First-principles data

Crystal & Symmetry & Case & Method & Remark & Result & measured \\
\hline
FeSi-type osmium monosilicide & #198 & biaxially strained by +1% in the (111) plane & PBEsol & - & minimum optical phonon frequency ω$_{min}$ at the Γ point (imaginary modes negative) 120.1 cm-1 & - \\
Ag$_5$CuSn$_2$ & #25 & - & PET-MAD-S 1.6 (machine-learned potential) & - & volume 18.1 Å3/atom & - \\
HgGaTe$_2$ & #166 & - & PBEsol & - & minimum optical phonon frequency ω$_{min}$ at the Γ point (imaginary modes negative) 61.20 cm-1 & - \\
Cs2CuNbSe4 & Fddd & - & PET-OMat-S (machine-learned potential) & - & volume 35.5 Å3/atom & volume 33.39 Å³/atom (293 K, diffraction) \\
Ge$_2$SiN$_4$ & #9 & biaxially strained by +0.75% in the (001) plane & PBE0@PBE & - & calculated energy gap 4.67 eV & - \\
Sc$_5$InN$_6$ & #10 & - & optB88-vdW & - & electron effective mass 0.28 m_0 & - \\
L12 Pt$_3$Ag & - & - & SCAN & - & average DOS within approximately ±0.2 eV of the Fermi level 0.739 states/eV per atom & - \\
W$_3$VS$_6$Se$_2$ & #156 & - & PBE+D3(BJ) & - & volume 17.7 Å3/atom & - \\
Ga$_2$PCl & #187 & - & PBE & doubtful & electron effective mass 0.46 m_0 & - \\
ordered In$_{0.5}$Ga$_{0.5}$Sb & #156 & - & PET-MAD-S 1.6 (machine-learned potential) & without LO-TO splitting & highest Γ-point phonon frequency 205 cm-1 & - \\
Sn$_6$S & #163 & - & GFN1-xTB (tight binding) & without LO-TO splitting & highest Γ-point phonon frequency 315 cm-1 & - \\
rh-indium sesquioxide & - & biaxially strained by -1% in the (0001) plane & PBE & - & ΔE vs. the undeformed cell 2.594 meV per atom; mean in-plane normal stress in the tension-positive convention -2.953 GPa & - \\
TiTaCAl & #160 & -3% uniaxial strain parallel to [11-20] & PBE & - & c lattice constant 21.24 angstrom; volumetric mass density 7.892 g cm⁻³; mean NN distance 2.309 angstrom; min. C–1NN distance 2.084 angstrom; largest C–ligand distance in the first coordination shell 2.190 angstrom; average Poisson strain 0.693 % & - \\
ZrTaCl6 & Fm-3m & - & SevenNet-0 (machine-learned potential) & without LO-TO splitting & highest Γ-point phonon frequency 285 cm-1 & - \\
Ga$_6$N$_5$P & #156 & - & PET-OMat-S (machine-learned potential) & without LO-TO splitting & highest Γ-point phonon frequency 673 cm-1 & - \\
W4S7Se & Pm & -2.4% biaxial strain in the (001) plane & GW (G₀W₀@PBE) & - & calculated lowest direct band-gap energy E$_{dir}$ 1.614 eV & - \\
CoNiSi$_4$ & #123 & biaxially strained by -1.5% in the (001) plane & CHGNet 0.3.0 (machine-learned potential) & - & volume 12.9 Å3/atom & - \\
Nb$_3$TaC$_3$Si & #156 & - & MACE-MPA-0 (machine-learned potential) & without LO-TO splitting & highest Γ-point phonon frequency 605 cm-1 & - \\
alpha-Zr & P63/mmc & - & CHGNet 0.3.0 (machine-learned potential) & - & volume 23.5 Å3/atom & volume 23.28 Å³/atom (diffraction) \\
β-magnesium dichloride & #164 & - & GW (G₀W₀@PBE) & - & calculated lowest direct band-gap energy E$_{dir}$ 8.173 eV & MgCl2 (R-3m): band gap 9.2 eV \\
V3WSi8 & Immm & - & r²SCAN & doubtful: it includes the strain energy of another functional's geometry & ΔE$_f$ -0.37 eV/atom & - \\
VReS3Se & P3m1 & on the lattice of MoReS3Se & PBE+D3(BJ) & - & mean NN distance 2.389 angstrom; mean distance d$_{avg}$ of the 6 nearest atoms from the V site 2.410 angstrom & - \\
ordered Ti$_{0.5}$Zr$_{0.5}$O$_2$ & #65 & under 5 GPa & PBEsol & - & bulk modulus B$_0$ 243 GPa & Ti0.5Zr0.5O2 (columbite-type (alpha-PbO2), disordered cations, Pbcn): bulk modulus 144 GPa (ceramic, 300 K, high-pressure x-ray diffraction) \\
YScGaN3 & P3m1 & - & SevenNet-0+D3(BJ) (machine-learned potential) & without LO-TO splitting & highest Γ-point phonon frequency 613 cm-1 & - \\
CuPF4 & Cmmm & at 12 GPa & PBEsol & - & a-axis length 6.226 angstrom; lattice parameter b 6.337 angstrom; c lattice constant 3.400 angstrom; volumetric mass density 4.221 g cm⁻³; mean NN distance 1.891 angstrom; mean distance d$_{avg}$ of the 6 nearest atoms from the P site 2.002 angstrom & - \\
Pd$_6$Ge$_2$Si & #189 & biaxially strained by +2.4% in the (0001) plane & PBE & - & calculated energy gap 0.00 eV & - \\
tetragonal perovskite lead titanium oxide & - & - & PBEsol & - & calculated lowest direct band-gap energy E$_{dir}$ 2.188 eV & - \\
NaAgClBr & #160 & biaxially strained by +0.75% in the (0001) plane & HSE06@PBE & - & calculated lowest direct band-gap energy E$_{dir}$ 3.713 eV & - \\
Cd5S3SeTe & Imm2 & at 6 GPa & HSE06+D3(BJ) & - & calculated lowest direct band-gap energy E$_{dir}$ 1.597 eV & - \\
Pb$_2$TiSnO$_6$ & #225 & - & GW (G₀W₀@PBE) & - & calculated lowest direct band-gap energy E$_{dir}$ 3.787 eV & - \\
ZrFeH2 & Cmmm & - & PBEsol & - & volume 8.6 Å3/atom & - \\
LiW6Se8 & R-3 & - & PBEsol & - & volumetric mass density 9.758 g cm⁻³; mean NN distance 2.534 angstrom; a-axis length 9.527 angstrom; c lattice constant 11.31 angstrom; mean distance d$_{avg}$ of the 9 nearest atoms from the W site 2.648 angstrom & - \\